Simulation summary

SCC-DFTB+LJ (tight binding) run on C9H5N (space group P-1), +1.5% biaxial strain in the (001) plane finished: theoretical minimum vertical band gap = 3.733 eV
EV93 run on Ca1 I4 In2 (space group No. 12) finished: theoretical minimum vertical band gap = 2.665 eV
DD-r²SCANH run on Ca3Se2S (space group Pm) finished: theoretical minimum vertical band gap = 4.059 eV
DFT-PBEsol run on zirconium germanate (space group No. 115) finished: theoretical minimum vertical band gap = 1.084 eV
DD-RSH-CAM run on POI3 (space group Pmn21) (remark: doubtful: the differences between the cells may be largely numerical noise or rounding) finished: theoretical minimum vertical band gap = 4.516 eV
DSH run on C6 Cl4 O2 (space group No. 14), (001) biaxial strain, ε∥ = +1.5%, ε⊥ = 0 finished: theoretical minimum vertical band gap = 4.531 eV
HSEsol+SOC run on Ba4 Na1 O12 Ta3 (space group No. 229), [110]–[001] shear strain: +4.5% finished: theoretical minimum vertical band gap = 4.338 eV
B1WC run on Ag3AlGa2S6 (space group P31c), +1.6% uniaxial strain along [11-20] finished: theoretical minimum vertical band gap = 2.253 eV
DFT-HSE06 run on sodium indate (space group No. 166), uniaxial [1-100] strain of -2.4% finished: theoretical minimum vertical band gap = 3.666 eV, strain energy per atom = 4.887 meV atom⁻¹, uniaxial stress (tension positive) = -5.037 GPa; vs experiment: unstrained NaInO2 (rhombohedral delafossite, R-3m): band gap = 3.9 eV (powder, diffuse reflectance spectroscopy)
CAM-B3LYP run on Y3CuSnSe7 (space group P63) finished: theoretical minimum vertical band gap = 4.852 eV
DD-RSH-CAM run on bismuth tungstate (space group No. 41) finished: theoretical minimum vertical band gap = 4.212 eV
DFT-PBEsol run on As1 P1 Sn1 Zn1 (space group No. 24), uniaxial [100] strain of +3.6% finished: theoretical minimum vertical band gap = 0.178 eV
DFT-PBEsol run on Nb2 S6 Sr1 (space group No. 162) finished: theoretical minimum vertical band gap = 0.950 eV
HISS run on CdSnO2 (space group Pmm2), at 8 GPa finished: theoretical minimum vertical band gap = 1.684 eV, mh* (harmonic average over directions) = 0.505 m_e
rev-vdW-DF2 run on Al1 Ga3 Se3 Te1 (space group No. 156), under an applied pressure of 3 GPa finished: theoretical minimum vertical band gap = 0.542 eV
DFT-HSE06 run on Hg2 Mg1 Pb1 Te4 (space group No. 121), in the MgCdHg2Te4 lattice finished: theoretical minimum vertical band gap = 1.700 eV
DD-RSH-CAM run on K2NiF4-type Ba2ZrO4 finished: theoretical minimum vertical band gap = 6.079 eV
HISS run on CuInTe2 (space group Pmn21), +3% biaxial strain in the (001) plane, other dimensions held finished: theoretical minimum vertical band gap = 0.690 eV, strain energy per atom = 15.70 meV atom⁻¹, average in-plane normal stress (+ tensile, − compressive) = 2.546 GPa; vs experiment: unstrained CuInTe2 (I-42d): band gap = 0.96 eV (approximate)
DFT-HSE06 run on stannite-type CZTS, uniaxial [110] strain of +0.75% finished: theoretical minimum vertical band gap = 1.292 eV, strain energy per atom = 0.177 meV atom⁻¹, uniaxial stress (tension positive) = 0.669 GPa
DFT-HSE06 run on CaAl2Te4 (space group I422) finished: theoretical minimum vertical band gap = 2.190 eV, GH = 13.88 GPa, polycrystalline Young's modulus (Hill) = 35.75 GPa, C11 = 33.94 GPa, C12 = 26.41 GPa, C13 = 14.71 GPa
DFT-HSE06 run on LaBi2O4Cl (space group P4/mmm), on the lattice of TmBi2O4Cl finished: theoretical minimum vertical band gap = 2.875 eV; vs experiment: unstrained LaBi2O4Cl (P21/c): band gap = 2.79 eV (powder, optical absorption edge)
AM05 run on barium sulfide (space group No. 194), [0001]–[11-20] shear strain: +4.5% finished: theoretical minimum vertical band gap = 2.245 eV; vs experiment: unstrained BaS (NaCl structure, Fm-3m): smallest direct gap = 3.94 eV (2 K, at X)
DFT-PBEsol run on Ag2 Br2 Cd1 I2 (space group No. 1) finished: theoretical minimum vertical band gap = 1.589 eV
DFT-HSE06 run on Cl6 Cs2 In1 Li1 (space group No. 225), in the Cs2LiFeCl6 lattice finished: theoretical minimum vertical band gap = 4.399 eV
DD-r²SCANH run on NaPb2F5 (space group I4/mmm) finished: theoretical minimum vertical band gap = 6.736 eV
rVV10 run on silver cyanide (space group No. 160) finished: theoretical minimum vertical band gap = 3.355 eV
B3PW91 run on Al3 N9 O1 Si5 (space group No. 57) finished: theoretical minimum vertical band gap = 3.375 eV
DFT-r2SCAN run on γ-CuBr (space group F-43m) finished: theoretical minimum vertical band gap = 0.896 eV; vs experiment: band gap = 3.07 eV (1.6 K)
DFT-r2SCAN run on Ca2 O8 Se1 W1 (space group No. 13), uniaxial [100] strain of +1.5% finished: theoretical minimum vertical band gap = 4.372 eV
DFT (LDA) run on C4H6N4O3Se2 (space group No. 2) finished: theoretical minimum vertical band gap = 3.116 eV
DFT-PBEsol run on Cd2 Hg1 Mg3 Se6 (space group No. 156), under an applied pressure of 8 GPa finished: theoretical minimum vertical band gap = 1.019 eV
DFT (LDA) run on Al3 Ga5 S3 Se5 (space group No. 156) finished: theoretical minimum vertical band gap = 1.188 eV